Computed values

According to DFT-PBEsol, Sn-site Al (Al_Sn) in Ni3Sn (I4/mmm) (1 out of 8) has a density of states within about 0.4 eV of the Fermi level of 0.966 states/eV per atom.

According to DFT-PBEsol, La4CoTe2(100) surface (I4/mmm) (7.3 Å thick layer) has a work function of 2.73 eV.

At the PBEsol+DMFT level, a two-dimensional (2D) nanosheet of VTeSe4 (C2/m) (layer number N = 1) shows a largest lasting moment of a d shell in the paramagnet of 1.439 μB, a largest instantaneous moment of a d shell of 2.176 μB and a mass enhancement of the quasiparticles of 2.468.

At the DFT-PBEsol level, a neutral Ti vacancy in Zr2TiSn (P4/mmm) (32-atom cell) shows a density of states within about 0.4 eV of the Fermi level of 1.210 states/eV per atom.

At the r²SCAN+D3(BJ)+SOC level, LaAuAs (P6_3/mmc) shows a density of states within about 0.4 eV of the Fermi level of 0.610 states/eV per atom.

According to DFT-HSE06, Ba2LaRuO6 (P-1) (remark: not the ground state) has a calculated gap between filled and empty levels of 2.215 eV and a largest spin moment on one atom of 2.193 μB. Measurements on Ba2LaRuO6 (P-1) find an ordered moment of 1.96 μB (powder, for Ru, neutron diffraction).

At the r²SCAN+rVV10 level, a neutral Pt antisite on the Ni site (Pt_Ni) in Pt4Ni3 (R3) (calculated in a cell of 28 atoms) shows a density of states within about 0.4 eV of the Fermi level of 1.028 states/eV per atom, a spin polarisation near the Fermi level of -49.75 %, a net spin moment of the cell of 16.16 μB and a largest spin moment on one atom of 1.019 μB.

At the DFT-HSE06 level, Fe substituting for In (site 1 of 3) in In3BAs2Sb2 (P1) (1 in 12) (remark: doubtful: it includes the strain energy of another functional's geometry) shows a substitution energy of 0.67 eV.

According to PET-OMAD-S (machine-learned potential), Al-site Sb (Sb_Al) (site 1 of 3) in orthorhombic MnAl6 (1 out of 24) has a substitution energy of 0.78 eV.

At the rVV10 level, a two-dimensional (2D) nanosheet of CdSnSCl2 (Cmcm) (2 monolayers) shows a cleavage energy of 0.58 J/m2.

At the DFT-HSE06 level, ordered WGe0.5Si1.5(001) surface (P2_1/m) (7.9 Å thick layer) (remark: doubtful: it includes the strain energy of another functional's geometry) shows a surface energy of 2.55 J/m2.

At the DFT-r2SCAN level, Ni5Al (Cmmm) shows a lattice constant a of 3.529 Å, a lattice constant b of 10.50 Å and a lattice constant c of 3.500 Å.

At the DFT-r2SCAN level, Pb substituting for Al in Cu3Al (Pm-3n) (1 in 8) shows a lattice constant a of 4.658 Å, a mean distance from the doped site to its 12 nearest neighbours of 2.763 Å and a change in volume per atom of 3.184 %.

At the DSH level, Se substituting for W (site 2 of 2) in monoclinic WO3 (P21/c) (1 in 8) shows a calculated widest gap near the Fermi level of 3.256 eV and a calculated gap between filled and empty levels of 3.256 eV. In experiments on undoped WO3 (P21/c), the band gap is 2.7 eV (indirect).

According to DFT-r2SCAN, Cu-site Ga (Ga_Cu) (site 1 of 2) in kesterite-type CZTS (1 out of 10) has a lattice constant a of 5.451 Å, a lattice constant c of 10.92 Å, a mean distance from the doped site to its 4 nearest neighbours of 2.311 Å and a change in volume per atom of 2.315 %.

At the PET-OMAD-S (machine-learned potential) level, Sc3Pd2PtSn3 (P-6) shows an energy of formation of -0.97 eV/atom.

According to M05-2X, SnSO (P213) (remark: doubtful) has an extinction coefficient at 589 nm of 0.000.

At the DFT-PBEsol level, Co3CuN (Pm-3m) shows a density of states within about 0.4 eV of the Fermi level of 1.091 states/eV per atom, a spin polarisation near the Fermi level of -52.92 % and a largest spin moment on one atom of 1.254 μB.

According to DFT-HSE06, Ba7Au2In2 (C2/m) (remark: doubtful: the average over energy may be far from the value at the Fermi level itself, and can even change the other way) has a density of states within about 0.4 eV of the Fermi level of 0.875 states/eV per atom.

At the PET-OMAD-S (machine-learned potential) level, a neutral vacant Au site (Vac_Au) (next to 9 Au and 1 Cu) in SrAu11Cu (P-1) (26-atom supercell, elemental reference states) shows a defect formation energy of 0.77 eV.

At the WC level, kutnohorite CaMnC2O6 shows a largest spin moment on one atom of 4.534 μB.

According to DFT-r2SCAN, a neutral Ni antisite on the Ti site (Ni_Ti) in Ti2Ni9Zn (P4/mmm) (calculated in a cell of 48 atoms) has a density of states within about 0.4 eV of the Fermi level of 0.685 states/eV per atom, a spin polarisation near the Fermi level of -49.97 %, a net spin moment of the cell of 8.287 μB and a largest spin moment on one atom of 0.939 μB.

According to MACE-MPA-0 (machine-learned potential), Sb substituting for Nb (next to 2 C and 4 N) in TiNb3C2N2 (I4/mmm) (1 in 12) has a substitution energy of 5.02 eV.

At the DFT-r2SCAN level, the (001) surface of ZrGe (Pnma) (5.4 Å film) shows a mean distance to the nearest neighbour of 2.712 Å, a distance between the film's outermost nuclei of 3.847 Å and a shortest distance between two atoms of 2.694 Å.

According to DFT-PBEsol, Pt2Ni3B2 (C2/m) has a volume of 10.3 Å³/atom.

According to rev-vdW-DF2, Se-site Br (Br_Se) (site 1 of 4) in GeBi4Se7 (P-3m1) (1 out of 21) has a substitution energy of -0.04 eV.

At the PBEsol+U level, Si-site Cu (Cu_Si) (site 1 of 2) in SiO2 (silica) (C2/c) (1 out of 12) shows a net spin moment of the cell of 2.999 μB and a largest spin moment on one atom of 1.027 μB.

According to HSE12s, MnGaGe(100) surface (I4/mmm) (7.8 Å thick layer) (remark: doubtful) has a spin polarisation near the Fermi level of -44.07 %.

According to DFT-r2SCAN, VWSn (I4/mmm) has a bulk modulus of 154 GPa.

According to DFT (LDA), BaTeSeS (Pmm2) (remark: doubtful: it includes the strain energy of another functional's geometry) has an energy of mixing from BaTeSe2 and BaTeS2 in the P4mm structure of 15.65 meV/atom.

At the BLYP level, Mg2ZnSi (Amm2) shows a density of states within about 0.2 eV of the Fermi level of 0.280 states/eV per atom and a mean Fermi velocity of 8.596 10⁵ m/s.

According to DFT-r2SCAN, Mg3Rh2Zn4(100) surface (C2/m) (12.5 Å thick layer) has a density of states within about 0.2 eV of the Fermi level of 0.317 states/eV per atom.